Computed values

- trigonal diniobium carbide (P3̄m1): PBE cell parameter a 3.132 Å, lattice parameter c 4.980 Å; vs expt.: a = 3.122, c = 4.964 Å (Mo2C type)
- HfTi2N3 (I4/mmm): MACE-MPA-0 (machine-learned potential) V/N 10.4 Å³/atom
- bcc indium: SevenNet-0 (machine-learned potential) V/N 27.8 Å³/atom; vs expt.: In (I4/mmm): volume = 26.02 Å³/atom (diffraction)
- cubic gallium antimonide (Pa3̄), (001)-oriented surface, 3.8 Å thick film: PBE EA 3.85 eV; vs expt.: GaSb (cubic, F-43m): electron affinity = 4.06 eV (300 K)
- GeSi4 (R-3m), P substituting for Si (site 2 of 4), 1 in 24: PBE cell parameter a 3.906 Å, lattice parameter c 47.67 Å, average bond length at the dopant site (4 nearest neighbors) 2.370 Å, lattice volume change on a per-atom basis -0.668 %
- monoclinic Li₄H₈O₄IBr₂Cl (Pm): MACE-MPA-0 (machine-learned potential) Debye temperature (elastic) 286.1 K
- AlGa5Se6, sheet: PBE cell parameter a 6.608 Å, mean NN distance 2.477 Å, z_max − z_min of the atomic positions 4.845 Å, average distance from Ga to its 4 nearest neighbors 2.502 Å
- phenacite-type germanium nitride, (0001)-oriented surface, 4.6 Å thick film: LDA VBM depth below vacuum 6.24 eV
- MoVSeTe3 (P3m1), Sb substituting for Te (site 1 of 3), 1 in 12: r2SCAN+D3(BJ) cell parameter a 3.523 Å, lattice parameter c 13.31 Å, average bond length at the dopant site (3 nearest neighbors) 2.739 Å, lattice volume change on a per-atom basis -1.470 %
- orthorhombic nickel germanide (Pnma), (010)-oriented surface, 5.2 Å thick film: PBE E_surf 1.37 J/m²
- alpha-quartz SiO2 (P3221), (0001) surface, 9.1 Å film: PBE VBM depth below vacuum 8.37 eV; vs expt.: SiO2 (amorphous): ionisation energy = 9.4 eV
- rhombohedral Cs₂FCl (R3̄m), neutral v_F center, -1.2% biaxial strain in the (0001) plane of the ordered structure, 28-atom supercell: r2SCAN+D4 theoretical largest energy gap near the Fermi level 5.021 eV, theoretical E_LUMO − E_HOMO 0.000 eV
- cubic indium nitride, Sn_In center, sublattice concentration 1/16: PBE substitution energy E_sub -0.01 eV
- tetragonal calcium molybdate (I4₁/a), (001)-oriented surface, 11.1 Å thick film: r2SCAN theoretical band gap 3.74 eV; vs expt.: bulk CaMoO4 (tetragonal scheelite, I41/a): band gap = 3.79 eV (powder, UV-vis diffuse reflectance)
- L11 PtCu (R3̄m): r2SCAN cell parameter a 2.724 Å, lattice parameter c 12.75 Å; vs expt.: a = 2.7, c = 12.9 Å (L1_1 (rhombohedral, ordered))
- BaH2 (Pnma): SCAN (remark: doubtful: it includes the strain energy of another functional's geometry) formation energy from the elements -0.63 eV/atom; vs expt.: formation enthalpy = -172 kJ/mol (α, PbCl2 type, 298 K)
- PbCl2-type barium chloride, (001)-oriented surface, 9.4 Å thick film: r2SCAN theoretical band gap 5.99 eV
- cubic strontium fluoride (Fm3̄m), (110)-oriented surface, 8.2 Å thick film: HSE06@PBE theoretical band gap 7.57 eV
- NbFeSb (F-43m), (110) surface, 10.5 Å film: r2SCAN (remark: doubtful: it includes the strain energy of another functional's geometry) E_surf 2.13 J/m²
- magnesium metagermanate ilmenite: PBE (remark: doubtful: it includes the strain energy of another functional's geometry) formation energy from the elements -2.10 eV/atom; vs expt.: MgGeO3 (phase not stated): formation enthalpy = -1208.3 kJ/mol, or -2.5046 eV/atom (298 K)
- trigonal Sr₃In₆PbAs₅ (P31m), near configuration: LDA maximum local spin moment 0.000 μ_B
- monoclinic Ga₂Al₃P₄As (Cm): LDA theoretical largest energy gap near the Fermi level 1.105 eV, theoretical E_LUMO − E_HOMO 1.105 eV
- tetragonal SnSi₅ (I4̄m2), (100)-oriented surface, 7.9 Å film with H-terminated surfaces: PBEsol EA 3.70 eV
- tetragonal ThSbTe (P4/nmm), (100)-oriented surface, 6.6 Å thick film: r2SCAN+SOC (remark: doubtful: it includes the strain energy of another functional's geometry) E_surf 0.83 J/m²
- tetragonal AuGaAl (P4mm), (110)-oriented surface, 12.9 Å thick film: optB88-vdW (remark: doubtful: it includes the strain energy of another functional's geometry) E_surf 0.68 J/m²
- rhombohedral Zn₂SeTe (R3m), (112̄0)-oriented surface, 8.4 Å thick film: LDA VBM depth below vacuum 5.45 eV
- rhombohedral IGZO (R3m): PBE+D3 (remark: doubtful: it includes the strain energy of another functional's geometry) formation energy from the elements -1.69 eV/atom
- monoclinic W₄NbMoC₆ (Cm): r2SCAN theoretical band gap 0.00 eV
- tetragonal GaAl₄P₅ (I4̄): SevenNet-0 (machine-learned potential) (remark: without LO-TO splitting) highest Γ-point phonon frequency 393 1/cm
- trigonal Ga₃AsSb₂ (P3m1), P_Sb center (site 2 of 2), sublattice concentration 1/8: PBEsol cell parameter a 4.181 Å, lattice parameter c 10.23 Å, average bond length at the dopant site (4 nearest neighbors) 2.408 Å, lattice volume change on a per-atom basis -3.021 %
- C15 HfZn₂ (Fd3̄m), Mo_Hf center, sublattice concentration 1/8: PBEsol substitution energy E_sub 0.38 eV
- monoclinic Th₂SeS₅ (Pm), 2D sheet, 2-layer slab: r2SCAN+rVV10 cleavage energy 0.27 J/m²